DFT results

| formula | space group | case | method | remark | result | experiment |
|---|---|---|---|---|---|---|
| La5Si3 | I4/mcm | - | GGA-PBEsol | - | lattice constant a 7.923 Å; lattice constant c 13.56 Å; density 6.077 g/cm³; mean distance to the nearest neighbour 2.971 Å | a = 7.95 Å, density 5.828 g/cm³ (X-ray) |
| Ru3TiO8 | C2/m | [001] axis strained uniaxially by -3% | r²SCAN | - | longest distance from O to its first shell of neighbours 2.008 Å; mean transverse strain 1.208 % | - |
| Ni3SO6 | R3 | (0001) biaxial strain, ε = -0.75% | LDA+U | not the ground state | net magnetic moment 0.60 μB per atom | - |
| WTa3Hf2C6 | C2 | [100] axis strained uniaxially by +2% | SevenNet-l3i5 (machine-learned potential) | - | energy relative to the unstrained cell 4.693 meV/atom; uniaxial stress, positive in tension 6.533 GPa | - |
| NiRu3Si4 | Pm | (100) biaxial strain, ε = -1.2% | GGA-PBEsol | - | volume 12.8 Å³ per atom | - |
| Co2NaK3F8 | P-3m1 | - | r²SCAN | - | calculated gap between filled and empty bands at the mesh's k-points, which can be wider than the band gap (0 if under 0.1 eV) 2.23 eV | - |
| NbTa2N3 | P3 | [11-20] axis strained uniaxially by -2.4% | GGA-PBEsol | doubtful: the average over energy may be far from the value at the Fermi level itself, and can even change the other way | density of states within about 0.4 eV of the Fermi level 0.124 states/eV per atom | - |
| Al3ScZn2O8 | Cm | - | GGA-PBE | - | formation energy -2.61 eV per atom | - |
| TiSiC2 | P3m1 | - | GGA-PBEsol | - | volume 11.6 Å³ per atom | - |
| Ta2VSi6 | C222 | -3% biaxial strain in the (001) plane | SevenNet-l3i5 (machine-learned potential) | - | volume 13.7 Å³ per atom | - |
| Sr3GeTe | P3m1 | - | GLLB-SC | - | mean electron effective mass 0.35 electron masses | - |
| Au4C2Ge | R3m | at a pressure of 3 GPa | GGA-PBE | - | lattice constant a 3.210 Å; lattice constant c 37.49 Å; density 13.17 g/cm³; mean distance to the nearest neighbour 2.279 Å; mean distance from the Au site to its first shell of neighbours 2.259 Å | - |
| MoTiNbN3 | Amm2 | - | DFT-LDA | - | volume 9.8 Å³ per atom | - |
| WHfN2 | P3m1 | fixed TiWN2 cell | GGA-PBEsol | - | density of states within about 0.2 eV of the Fermi level 0.222 states/eV per atom; mean Fermi velocity 2.593 10⁵ m/s | - |
| PbMnBaAs | Imm2 | - | vdW-DF-cx | doubtful: it includes the strain energy of another functional's geometry | formation energy -0.37 eV per atom | - |
| AlPt3Na | P6/mmm | - | GGA-PBEsol | doubtful: it includes the strain energy of another functional's geometry | formation energy -0.50 eV per atom | - |
| GaAl | R-3m | - | GGA-PBEsol | - | density 4.739 g/cm³; mean distance to the nearest neighbour 2.832 Å; lattice constant a 2.937 Å; lattice constant c 13.61 Å; shortest distance from Ga to another atom 2.832 Å | - |
| Cs2SiF6 | Fm-3m | at 2.5 GPa | CHGNet 0.3.0 (machine-learned potential) | - | volume 18.3 Å³ per atom | Cs2SiF6 (Fm-3m) at ambient pressure: volume 19.52 Å³/atom (diffraction) |
| NdAlO3 | R-3c | - | MACE-MPA-0 (machine-learned potential) | - | formation energy -3.41 eV per atom | formation enthalpy -1794.1 kJ/mol (perovskite, 298 K) |
| TiVCN | P4/mmm | - | DFT-LDA | - | lattice constant a 2.946 Å; lattice constant c 4.108 Å; density 5.815 g/cm³; mean distance to the nearest neighbour 2.054 Å | - |
| Ta2Mn2O7 | Fd-3m | ferromagnetically ordered | PBEsol+U | - | largest spin moment on one atom 4.681 μB | - |
| Na6BiAs | P4/mmm | - | r²SCAN | doubtful: the result may have an error that comes from the set-up or the analysis | elastic constant C44 28.90 GPa; Poisson's ratio (Hill average) 0.214; longitudinal speed of sound in a polycrystal 3.690 km/s; transverse speed of sound in a polycrystal 2.227 km/s; elastic Debye temperature 251.8 K | - |
| SnO2 | Fd-3m | - | rigid-ion Morse (force field) | - | volume 29.0 Å³ per atom | SnO2 (P42/mnm): volume 11.91 Å³/atom (diffraction) |
| RbPbI3 | Cmcm | - | GGA-PBEsol | - | elastic Debye temperature 105.0 K | - |
| ordered GaAs0.5Sb0.5 | P-4m2 | fixed In2AsSb cell | GGA-PBEsol | - | bulk modulus 19 GPa | - |
| SnHfS4 | Cmmm | - | WC | doubtful | density of states within about 0.2 eV of the Fermi level 0.078 states/eV per atom | - |
| In2CdGeO6 | P-6m2 | - | r2SCAN+rVV10 | - | volume 12.9 Å³ per atom | - |
| Bi2InTlF8 | Cm | uniaxial strain ∥ [100]: +1%, transverse dimensions constant | GGA-PBE | - | mean distance to the nearest neighbour 2.303 Å; shortest distance from F to its first shell of neighbours 2.164 Å; longest distance from F to its first shell of neighbours 2.482 Å | - |
| Sb10Se3 | R-3m | - | PBE+D3(BJ) | - | calculated band gap 0.00 eV | - |
| TaSc3O7 | C2221 | (010) plane strained biaxially by +1.6%, remaining dimensions unchanged | mBJ | - | mean electron effective mass 1.59 electron masses | - |
| ScSbSeTe2 | - | sheet | DFT-LDA | - | calculated smallest direct gap 0.822 eV | - |
| ScB3N4 | Pmm2 | fixed AlB3N4 cell | PBE+D3(BJ) | - | density of states within about 0.2 eV of the Fermi level 0.210 states/eV per atom | - |